DFT results

compound & symmetry & case & theory & computed band gap [eV] & experimental value \\
\hline
Pb2Au4Zr3 & P-62m & - & optB88-vdW & 0.00 & - \\
AlGa2AsSb2 & Imm2 & - & WC & 0.23 & - \\
antifluorite diberyllium boride (111) surface & - & 13.2 Å film & r2SCAN+D3(BJ) & 0.00 & - \\
tetragonal bismuth oxyiodide & - & nanosheet, 3 layers & PBE+D3(BJ) & 1.56 & bulk BiOI (P4/nmm): band gap = 1.8 eV \\
HfGeZrTiO8 & Pm & - & HSE06 & 3.55 & - \\
Hg4SeS3 & P-43m & - & r2SCAN & 0.00 & - \\
alpha-NaFeO2-type HfSrN2 (11-20) surface & R-3m & 9.9 Å film & HSE06@PBE & 1.71 & - \\
CuSnO2 & P4mm & - & PBEsol+D3(BJ) & 0.00 & - \\
Ga4SeS3 & Cm & nanosheet, 1 layer & r2SCAN+D3(BJ) & 2.81 & - \\
1T-hafnium diselenide & - & nanosheet, 2 layers & HSE06@PBE & 1.18 & bulk HfSe2 (P-3m1): band gap = 1.1 eV \\
SnGe2SiO8 & Pmmn & - & PBEsol+U & 1.59 & - \\
Al4P3As & R3m & - & r2SCAN & 1.66 & - \\